First-principles data

ScIr2AgB2 (Cmmm) was studied in r²SCAN, where its crystallographic density D_x equals 11.28 g cm⁻³, its average nearest-neighbor distance ⟨d_NN⟩ equals 2.318 angstrom, its a equals 5.391 angstrom, its unit cell dimension b equals 9.248 angstrom, its cell parameter along the c axis equals 3.301 angstrom and its average Ag-site bond length (4 nearest neighbors) equals 2.530 angstrom.

In the lab, NaO4Cl (Cmcm) shows a formation enthalpy of -383.3 kJ/mol (298.15 K, evaluated thermochemical table). NaO4Cl (I-42m) was studied in MS2, where its formation energy from the elements equals -0.6 eV per atom.